HSE06 gives Re3Si [Fm-3m] a bulk modulus of 351 GPa.
HSE06+D3(BJ) predicts that ordered VPtS3Te0.5Se0.5 [P1, #1] (FM state) has a density of states within about 0.4 eV of the Fermi level of 0.102 states/eV per atom, a spin polarisation near the Fermi level of 26.40 % and a largest spin moment on one atom of 1.164 μB.
HSE06 predicts that Cr3Co4Sn2 [P-3m1, #164] (remark: not the ground state) has a magnetic moment of 1.85 μB per atom.
HSE06+D3 gives PbF4 [C2/c, #15] a calculated smallest direct gap of 2.783 eV.
r2SCAN+D3(BJ) predicts that PtNb2Se6 [C2/m, #12] has a mean distance from the Se site to its 3 nearest neighbours of 2.576 Å.
r2SCAN predicts that U2RuC2 [I4/mmm] (remark: doubtful) has a bulk modulus of 180 GPa.
r2SCAN gives Pt4Ag3Sn [I4/mmm, #139] a lattice constant a of 4.140 Å, a lattice constant c of 15.41 Å, a density of 15.38 g/cm³, a mean distance to the nearest neighbour of 2.811 Å, a shortest distance from Ag to its first shell of neighbours of 2.798 Å and a longest distance from Ag to its first shell of neighbours of 2.927 Å.
HSE06 predicts that MnWN2 [P63/mmc, #194] has a calculated band gap of 0.00 eV.
PBEsol predicts that VCrO2 [R-3m] (spins parallel) has a magnetic moment of 0.74 μB per atom.
r2SCAN predicts that CsCdAs3O6 [R3, #146] has a formation energy of -1.40 eV per atom.
MACE-MPA-0 (machine-learned potential) predicts that Ta2Nb3Pd [Cmmm] has a lowest optical phonon at the zone centre (negative if imaginary) of 79.04 cm⁻¹.
PBEsol gives LaAlSiO5 [C2/c] an onset of strong absorption (10 per μm) of 5.348 eV, a reflectance at 589 nm of 10.87 %, a refractive index at 589 nm of 1.984, an extinction coefficient at 589 nm of 0.000, a refractive index at 193 nm of 2.500 and an extinction coefficient at 193 nm of 0.580.
PBEsol gives TaMoCo5Ni [P4/mmm, #123] a magnetic moment of 0.10 μB per atom.
PET-OMat-S (machine-learned potential) predicts that B2 TiCo [Pm-3m, #221] has a shear modulus (Hill average) of 62.05 GPa, a Young's modulus (Hill average) of 163.1 GPa, an elastic constant C11 of 221.3 GPa, an elastic constant C12 of 108.4 GPa, an elastic constant C44 of 66.10 GPa and a Poisson's ratio (Hill average) of 0.314. When it is measured, the shear modulus is 54 GPa, the Young's modulus is 143 GPa, the C11 is 203 GPa (rectangular parallelepiped resonance), the C12 is 129 GPa (rectangular parallelepiped resonance) and the C44 is 68 GPa (rectangular parallelepiped resonance).
PET-OMat-S (machine-learned potential) predicts that IrNi3Cu3Al [R3m, #160] has a lowest optical phonon at the zone centre (negative if imaginary) of 84.61 cm⁻¹.
BEEF-vdW predicts that Hf4Ni3 [P6/mmm, #191] has a formation energy of -0.27 eV per atom.